Simulation summary

formula, symmetry, system, experiment, functional, remark, result
LiAlTi2O6, P4/mmm, -, -, DFT-PBE, -, effective mass of electrons 0.37 m₀
MgNbO6Ta, P-421m, +1.5% (100) biaxial strain, -, SevenNet-l3i5+D3(BJ) (machine-learned potential), -, E(ε) − E(0) 4.031 meV/atom; average in-plane stress (σxx + σyy)/2 (tensile > 0) 3.720 GPa
ISbSn2, P4/mmm, -, -, PET-MAD-S 1.6 (machine-learned potential), -, softest optical mode frequency at q = 0 (negative if unstable) -93.57 cm^-1
Al10CuPt4, I4/mmm, -, -, SevenNet-l3i5 (machine-learned potential), -, average volume per atom 17 Å^3/atom
rhombohedral AlLaO3, R-3c, -, volume = 10.85 Å³/atom (diffraction), MACE-MPA-0 (machine-learned potential), -, average volume per atom 11 Å^3/atom
ordered Mg0.5Cd0.5S0.5Te0.5, R3m, +0.5% (11-20) biaxial strain, -, CHGNet 0.3.0 (machine-learned potential), -, E(ε) − E(0) 0.222 meV/atom; average in-plane stress (σxx + σyy)/2 (tensile > 0) 0.227 GPa
ordered AlTa0.5Nb0.5O4, Pnc2, +1.5% biaxial (100) strain at constant perpendicular cell length, -, DFT-r2SCAN, -, calculated band gap 3.3 eV
2H-WSe2, P63/mmc, at 3 GPa, -, optB88-vdW, -, softest optical mode frequency at q = 0 (negative if unstable) 32.23 cm^-1
Hf5Al2C3, R-3m, on the lattice of Ti5Al2C3, -, DFT-r2SCAN, -, D(E) averaged from about 0.2 eV below to about 0.2 eV above EF 0.250 states/eV per atom
MoN2V, P4/mmm, cell parameters taken from NbVN2, -, WC, -, D(E) averaged from about 0.2 eV below to about 0.2 eV above EF 0.822 states/eV per atom; Fermi velocity averaged over the Fermi surface 3.812 10⁵ m/s; DOS spin polarization near EF 17.20 %; largest on-site spin moment 0.605 μ_B
ordered Ta0.5Nb0.5MoC, P3m1, "P3m1-type order, 30% pairs of dissimilar atoms", -, PET-OMat-S (machine-learned potential), -, average volume per atom 13 Å^3/atom
WC-type MoN, -, -, -, DFT-PBE, -, Debye temperature from elastic wave velocities 661.1 K
Ge8S3Se5, P2/m, -, -, PET-OMAD-S (machine-learned potential), -, E_form -0.2 eV/atom
Sc4GaN5, R-3m, -, -, DFT-r2SCAN, -, ρ 4.801 g/cm^3; mean nearest-neighbor separation 2.220 Å; lattice parameter along the a axis 3.162 Å; cell parameter along the c axis 38.29 Å; average Ga-site bond length (6 nearest neighbors) 2.173 Å
ordered Mg0.5Zn0.5H2O2, P2/m, +2.4% biaxial (100) strain at constant perpendicular cell length, -, r2SCAN+D3(BJ), -, calculated band gap 3.5 eV
alpha-OSn, P4/nmm, +1.5% biaxial (001) strain at constant perpendicular cell length, -, PBE+D3(BJ), without LO-TO splitting, maximum zone-center phonon frequency (no LO-TO splitting) 423 cm^-1